Crystal & Space group & System & Functional & Result & measured \\
\hline
hexagonal close-packed Sr(10-10) slab & - & 7.2 Å thick & GGA-PBEsol & work function 2.58 eV & Sr (Fm-3m): work function 2.59 eV (experimental value quoted from Michaelson's 1977 compilation) \\
fluorite-type Al2Cu & Fm-3m, No. 225 & point defect Zn_Cu, 1 in every 8 substituted & MACE-MPA-0 (machine-learned potential) & substitution energy 0.60 eV & - \\
ScBi2FeO6 & R3, No. 146 & point defect Fe_Bi^{0} (site 1 of 2), simulation box of 30 atoms & GGA-PBE & net spin moment of the cell 20 μB; largest spin moment on one atom 3.958 μB & - \\
SnP & P-3m1 & - & GGA-PBE & lattice constant a 4.169 Å; lattice constant c 6.958 Å; density 4.747 g/cm³; mean distance to the nearest neighbour 2.445 Å; shortest distance between two atoms 2.196 Å & a = 4.392, c = 6.04 Å (hexagonal); SnP (GeP type, tetragonal, I4mm): density 5.68 g/cm³ (high-pressure phase quenched to ambient, powder X-ray diffraction) \\
rock-salt InTe(110) slab & - & 15.6 Å thick & GGA-PBE & mean distance to the nearest neighbour 3.077 Å; distance between the film's outermost nuclei 13.33 Å; shortest distance between two atoms 3.018 Å & - \\
Mg7ZnO8 & P2/m, No. 10 & point defect Li_Mg (site 3 of 5), with 7.14% lithium & GGA-PBEsol & lattice constant a 5.145 Å; lattice constant b 2.984 Å; lattice constant c 9.870 Å; mean distance from the doped site to its 6 nearest neighbours 2.141 Å; change in volume per atom -0.697 % & - \\
beta1-Ni3Si(111) slab & - & 10.1 Å thick & GGA-PBE & mean distance to the nearest neighbour 2.457 Å; distance between the film's outermost nuclei 8.061 Å; shortest distance between two atoms 2.446 Å & - \\
Pb5S3Se2 & C2/m, No. 12 & point defect S_i^{0}, vs. pure elements, 30 atoms/cell & r²SCAN & formation energy 1.28 eV & - \\